cobaltous iodide (space group P-3m1)
functional: LDA
B_0: 44 GPa

Ti2Hf3Nb2C7 (space group Imm2)
functional: MACE-MPA-0 (machine-learned potential)
B_0: 273 GPa

MnGeO4 (space group Cmmm)
functional: MACE-MPA-0 (machine-learned potential)
remark: not the ground state
B_0: 182 GPa

CaCu2PbSe4 (space group I-4)
functional: MACE-MPA-0 (machine-learned potential)
B_0: 42 GPa

GeHf2O6 (space group C2)
functional: MACE-MPA-0 (machine-learned potential)
B_0: 21 GPa

Ta2NbN3 (space group P-3m1)
functional: PET-OMat-S (machine-learned potential)
B_0: 317 GPa

cubic SrF2 (space group Fm-3m)
functional: PET-MAD-S 1.6+D3(BJ) (machine-learned potential)
B_0: 75 GPa
measured: bulk modulus = 69.9 GPa (300 K, from single-crystal elastic constants)

Co (space group Fm-3m)
functional: CHGNet 0.3.0 (machine-learned potential)
B_0: 121 GPa
measured: bulk modulus = 182 GPa (300 K)